Computed values

PBE0 gives SnSi5C6 (P3m1) a calculated max. energy gap near EF of 2.331 eV and a calculated electronic gap between occupied and empty levels of 2.331 eV.
DFT-PBEsol gives the neutral Vac_Te defect in YInTeSe (R3m) (28-atom simulation cell) a calculated max. energy gap near EF of 0.693 eV and a calculated electronic gap between occupied and empty levels of 0.693 eV.
r²SCAN+rVV10 predicts that the Cl_O defect (3-fold site) in MgPbSn2O6 (R3) (1 out of 18) has a calculated max. energy gap near EF of 1.829 eV and a calculated electronic gap between occupied and empty levels of 0.000 eV.
HSEsol predicts that rutile magnesium difluoride (P42/mnm) has a calculated max. energy gap near EF of 8.986 eV and a calculated electronic gap between occupied and empty levels of 8.986 eV. In experiments on it, the band gap is 12.4 eV (reflectance).
AM05 predicts that HfZrSi2O8 (I-4m2) has a calculated max. energy gap near EF of 4.619 eV and a calculated electronic gap between occupied and empty levels of 4.619 eV.
DFT-PBEsol gives N substituting for O (next to 1 Si) in SnSiO4 (Cmmm) (under +0.8% of biaxial strain in the (001) plane ({001} on the underlying tetragonal axes), 1 in 16) a calculated max. energy gap near EF of 1.303 eV and a calculated electronic gap between occupied and empty levels of 0.438 eV.
DFT-r2SCAN predicts that Al substituting for Cd (next to 2 S and 2 Se) in Cd3SeS2 (Cmc21) (5.56% Al) has a calculated max. energy gap near EF of 1.432 eV and a calculated electronic gap between occupied and empty levels of 0.000 eV.
HSEsol predicts that the neutral Vac_Nb defect in niobium oxide phosphate (NbPO5) (P4/nmm) (28-atom simulation cell) has a calculated max. energy gap near EF of 1.998 eV, a calculated electronic gap between occupied and empty levels of 0.359 eV, a total spin moment ms of the cell of 5 μ_B and a max. atomic spin moment ms of 1.495 μ_B.